Stillinger-Weber (force field) gives Cd2SeS (space group P3m1) (1 + 1 superlattice) a cell volume per atom of 26 Å^3/atom.
PET-OMat-S (machine-learned potential) gives MgY2Al intermetallic (space group Immm) a cell volume per atom of 25 Å^3/atom.
PET-OMat-S (machine-learned potential) gives AlIn3PAs3 (space group Cm) a cell volume per atom of 27 Å^3/atom.
DFT-PBEsol predicts that Ta4CuNiAl4 intermetallic (space group Amm2) has a cell volume per atom of 15 Å^3/atom.
DFT-HSE06 gives pyrite-type GeN2 (space group Pa-3) a cell volume per atom of 8 Å^3/atom.
PET-OMat-S (machine-learned potential) gives the scandium gold oxide ScAuO2 (space group P63/mmc) a cell volume per atom of 14 Å^3/atom.
DFT-PBEsol predicts that SrCsCO3F (space group P-6m2) has a cell volume per atom of 17 Å^3/atom.
DFT (LDA) predicts that MgC2 (space group P42/mnm) has a cell volume per atom of 12 Å^3/atom.
AM05 predicts that Mg2SiGeSb4 (space group I-4) has a cell volume per atom of 31 Å^3/atom.
DFT-HSE06 gives Cs3Br2I (space group P-3m1) a cell volume per atom of 53 Å^3/atom.
In the lab, unstrained CdSe (P63mc) shows a volume of 28.05 Å³/atom (diffraction). DFT-r2SCAN gives cubic CdSe (space group F-43m) (-1% uniaxial strain along [110]) a cell volume per atom of 29 Å^3/atom.
SevenNet-l3i5 (machine-learned potential) gives the magnesium hafnium nitride MgHfN2 (space group R-3m) a cell volume per atom of 11 Å^3/atom.